Formula	Space group	Theory	Remark	ΔEf [eV/atom]	experiment
ordered BaSb0.75As0.25	P1	r2SCAN meta-GGA	-	-1.18	-
YMn3AlGa3O12	R-3	HSE06 hybrid DFT	not the ground state	-2.28	-
CaCoMnGe2	I-4m2	GAM	doubtful: it includes the strain energy of another functional's geometry	0.00	-
Ta2WGe6	C222	DFT (PBEsol)	-	-0.20	-
Pd4Cu5	Immm	PET-MAD-S 1.6 (machine-learned potential)	-	-0.09	-
LaRhNiSnAs	P4/nmm	PET-OMat-S (machine-learned potential)	-	-0.79	-
HfTiCr6C4N4	P-1	mBEEF	doubtful: it includes the strain energy of another functional's geometry	-0.24	-
Y2Te3	Fddd	DFT-LDA	doubtful: it includes the strain energy of another functional's geometry	-1.46	-
InAl4P5	Cm	mBEEF	doubtful: it includes the strain energy of another functional's geometry	-0.67	-
IrRhCoAl3	P4mm	DFT (PBEsol)	-	-0.88	-
Fe3Ni5	R3m	DFT (PBEsol)	-	0.02	-
eta-Ti3N2	-	r2SCAN meta-GGA	-	-1.68	-
Li2AlGaSeTe3	P1	r2SCAN meta-GGA	-	-0.88	-
minium (Pb3O4)	-	r²SCAN+rVV10	-	-1.20	formation enthalpy = -718.4 kJ/mol (298.15 K)
Ga2In8As3PSb6	Pm	PET-MAD-S 1.6 (machine-learned potential)	-	-0.26	-
PdPt7Te12	Pm	DFT (PBEsol)	-	-0.39	-
Ta2WN3	P-6m2	HSE06 hybrid DFT	doubtful: it includes the strain energy of another functional's geometry	-0.84	-
Cs2ZnSnSe4	I-42m	r2SCAN meta-GGA	-	-1.00	-
CuAsO2	P-1	PBEsol+D3(BJ)	doubtful: it includes the strain energy of another functional's geometry	-0.74	-
EuAu2Ge2	I4/mmm	r2SCAN meta-GGA	doubtful: it includes the strain energy of another functional's geometry	-0.55	-
KTaO3	C2/c	r2SCAN meta-GGA	-	-2.79	KTaO3 (perovskite, Pm-3m): formation enthalpy = -1408 kJ/mol, or -2.919 eV/atom (powder, calorimetry)
AgNbS3	Cmcm	PET-OMAD-S (machine-learned potential)	-	-0.74	-
NbNi2	Cmcm	optB86b-vdW	doubtful: it includes the strain energy of another functional's geometry	-0.25	-
SnGe3Pb5C	R3m	SG4	doubtful: it includes the strain energy of another functional's geometry	0.50	-
Zr3Se4Te2	C2/m	DFT-LDA	doubtful: it includes the strain energy of another functional's geometry	-1.17	-
Pd8Zn2As	Immm	PET-OMat-S (machine-learned potential)	-	-0.35	-
TiHf8	P6/mmm	PET-OMAD-S (machine-learned potential)	-	0.06	-
Ag2HgGeS2Te2	Fmm2	SevenNet-0 (machine-learned potential)	doubtful: it relaxed to a cell whose proportions differ from the given one's by over 8%	-0.17	-
Na3LiC2O6	P-6m2	DFT (PBEsol)	-	-1.74	-
Pb3CdS4	Imm2	r²SCAN+rVV10	-	-0.68	-
Mg2Pd3Sn	P-3m1	BEEF-vdW	doubtful: it includes the strain energy of another functional's geometry	-0.67	-
Ag4Au5Cu6	R3	DFT (PBEsol)	-	0.12	-